Simulation summary

r2SCAN+U predicts that triclinic In3UBr7 (space group P1) has a volume of 35.8 Å³/atom.
When Nb3Au (Pm-3n) is measured, the volume is 17.73 Å³/atom (diffraction). r²SCAN gives tetragonal Nb3Au (space group P4/mmm) a volume of 17.8 Å³/atom.
r²SCAN predicts that orthorhombic Co3Pt (space group Cmmm) has a volume of 12.3 Å³/atom.
r2SCAN+U predicts that rhombohedral Rb3U4O12 (space group R-3m) has a volume of 16.7 Å³/atom.
r2SCAN+U+rVV10 predicts that tetragonal Tl2WOF5 (space group I4mm) has a volume of 17.5 Å³/atom.
r²SCAN gives Mg2SnS4 (space group P4122) a volume of 21.6 Å³/atom.
r²SCAN gives Ti2Ge (space group I4/mcm) a volume of 16.1 Å³/atom.
r²SCAN predicts that monoclinic Sc4GeAsTe2 (space group P2/m) has a volume of 23.1 Å³/atom.
Experimentally, FeH3C4PO4 (Cc) has a volume of 14.06 Å³/atom (123 K, diffraction). r2SCAN+rVV10 predicts that monoclinic FeH3C4PO4 (space group Cc) has a volume of 13.1 Å³/atom.
r²SCAN gives tetragonal Sc2Pt9Au (space group P4/mmm) a volume of 15.8 Å³/atom.
r²SCAN gives cubic Mg2ZnSn (space group Fm-3m) a volume of 20.8 Å³/atom.
Experimentally, Ca2In (Pnma) has a volume of 32.53 Å³/atom (diffraction). r²SCAN predicts that orthorhombic Ca2In (space group Pnma) has a volume of 32.1 Å³/atom.
r²SCAN predicts that Ba3Sn9Bi2 (space group Immm) has a volume of 32.8 Å³/atom.
r²SCAN gives Rh3IrGe4 (space group Pm) a volume of 15.2 Å³/atom.
r2SCAN+rVV10 gives orthorhombic Rb4IBr3 (space group Cmmm) a volume of 42.3 Å³/atom.
r2SCAN+rVV10 predicts that CsTlSb (space group P-1) has a volume of 41.1 Å³/atom.
r²SCAN gives monoclinic CaPd3Sn2 (space group C2/m) a volume of 20.5 Å³/atom.
r²SCAN gives orthorhombic Sr8Ca2Ag (space group Immm) a volume of 49.4 Å³/atom.
r²SCAN predicts that RbK2H3 (space group P-3m1) has a volume of 24.1 Å³/atom.
r2SCAN+rVV10 gives monoclinic Cs2H2Te (space group C2/c) a volume of 34.2 Å³/atom.
r²SCAN gives Y2Pt6Si (space group C2/m) a volume of 17.7 Å³/atom.
r²SCAN predicts that TmCuPb (space group P63mc) has a volume of 21.6 Å³/atom.
r²SCAN gives cubic HfCo4Sn (space group F-43m) a volume of 13.7 Å³/atom.
r²SCAN gives Ti4Ta2Nb2Mo (space group P-1) a volume of 17.3 Å³/atom.